DFT results

Zr4TiZn (P4/mmm) by PET-OMat-S (machine-learned potential) → formation energy -0.05 eV per atom
MgIn2SiO6 (No. 146) by RPA@r2SCAN → formation energy -2.39 eV per atom
Ti3Ir2PdGaAl2 (No. 38) by DFT-PBEsol → formation energy -0.81 eV per atom
NbNiGe (No. 186) by DFT-HSE06 → formation energy -0.51 eV per atom
LiPtGa (No. 194) by PET-OMat-S (machine-learned potential) → formation energy -0.70 eV per atom
TiNb2RuN4 (No. 25) by mBEEF → formation energy -0.86 eV per atom
YAu2 (I4/mmm) by DFT-r2SCAN → formation energy -0.93 eV per atom [expt.: formation enthalpy -253.8 kJ/mol, or -0.8768 eV/atom (high-temperature direct synthesis calorimetry)]
MoNAs (No. 36) by PET-MAD-S 1.6 (machine-learned potential) → formation energy -0.13 eV per atom
MgNi2Sb (Fm-3m) by OFR2 → formation energy -0.21 eV per atom
In2AlAs2Bi (No. 44) by DFT-r2SCAN → formation energy -0.27 eV per atom
Pb4Sn2S2Te3Se (C2) by AM05 → formation energy -0.38 eV per atom
Tl2SnPbSe3 (No. 8) by PET-MAD-S 1.6 (machine-learned potential) → formation energy -0.52 eV per atom
TiSi5C6 (P3m1) by DFT-r2SCAN → formation energy -0.31 eV per atom
KHgSb (No. 194) by r2SCAN+SOC (remark: doubtful: it includes the strain energy of another functional's geometry) → formation energy -0.49 eV per atom
ordered Cd0.5Zn0.5Te (No. 156) by PBEsol+SOC (remark: doubtful: it includes the strain energy of another functional's geometry) → formation energy -0.35 eV per atom
PbGe3Si8 (No. 156) by r2SCAN+SOC (remark: doubtful: it includes the strain energy of another functional's geometry) → formation energy 0.12 eV per atom
Ga3B4P7 (No. 119) by DFT-HSE06 → formation energy -0.27 eV per atom
Ba4Te3Se (Pm-3m) by rMS-RPBEl → formation energy -1.93 eV per atom
CsPbCO3F (No. 187) by DFT-HSE06 → formation energy -1.85 eV per atom
TiCuAl2 (R3m) by PET-OMat-S (machine-learned potential) → formation energy -0.20 eV per atom
CdHgZn2O4 (No. 160) by r2SCAN+D3(BJ)-ATM → formation energy -1.11 eV per atom
HfAgGa2 (No. 123) by OFR2 → formation energy -0.31 eV per atom
ordered MoS1.75Se0.25 (No. 8) by PET-MAD-S 1.6+D3(BJ) (machine-learned potential) → formation energy -1.03 eV per atom
InGa5PAs5 (Pmm2) by PET-OMat-S (machine-learned potential) → formation energy -0.31 eV per atom
Ti5WC3 (No. 156) by DFT (LDA) (remark: doubtful: it includes the strain energy of another functional's geometry) → formation energy -0.62 eV per atom
Mo2NbRu2Cu (P4mm) by DFT-HSE06 → formation energy 0.13 eV per atom
Mg6AlSn (No. 123) by OFR2 → formation energy -0.07 eV per atom
TiSi2O6 (P-31m) by MACE-MPA-0 (machine-learned potential) → formation energy -2.88 eV per atom
TlPbFCl2 (No. 11) by DFT (LDA) (remark: doubtful: it includes the strain energy of another functional's geometry) → formation energy -1.49 eV per atom
TaPd5 (Cmmm) by DFT-HSE06 → formation energy -0.53 eV per atom
Fe3MgSn2 (No. 191) by DFT-HSE06 (remark: doubtful) → formation energy 0.11 eV per atom
FrCu3S2 (P-3m1) by BLYP+D4+SOC → formation energy -0.52 eV per atom